Calculated properties

α-neodymium metaborate by MACE-MPA-0 (machine-learned potential) → volume 10.5 Å³/atom [experiment: volume 10.18 Å³/atom (diffraction)]
Ti3Co2Ga3 (space group P-62m, No. 189) by DFT-r2SCAN → volume 14.2 Å³/atom
CdZn5Se4S2 (space group P31m) by DFT-PBEsol → volume 22.2 Å³/atom
La3YRu4Pb4Si4 (space group Cm, No. 8) by PET-OMat-S (machine-learned potential) → volume 22.4 Å³/atom
LiScZrCoCu2Al3 (space group Pm) by SG4 → volume 15.5 Å³/atom
Ag5Cu (space group P-3m1, No. 164) by DFT-r2SCAN → volume 16.4 Å³/atom
TaSnPt2Se8 (space group Pm) by rVV10 → volume 24.2 Å³/atom
Li2In4Bi2SeS3 (space group C2, No. 5) by DFT-r2SCAN → volume 28.0 Å³/atom